Computed values

formula  symmetry  case  experiment  functional  result
C$_{6}$HfMoTa$_{2}$W$_{2}$  Pm, monoclinic  -  -  PBEsol  formation energy per atom -0.34 eV atom⁻¹
As$_{3}$Ga$_{2}$In  Imm2, orthorhombic  -  -  GLLB-SC  calculated band gap 0.72 eV
rhombohedral chromium(III) chloride  -  2D sheet, 2-layer  CrCl3 (2D monolayer of edge-sharing CrCl6 octahedra, R-3): band gap = 2.68 eV (monolayer, film, 4.3 K, scanning tunnelling spectroscopy)  rev-vdW-DF2  calculated band gap 1.69 eV
MoTe$_{4}$W  -  Ta replacing Mo (Ta$_\text{Mo}$) in a sheet, site fraction 1/6  -  r2SCAN  average DOS within approximately ±0.4 eV of the Fermi level 0.218 states/eV per atom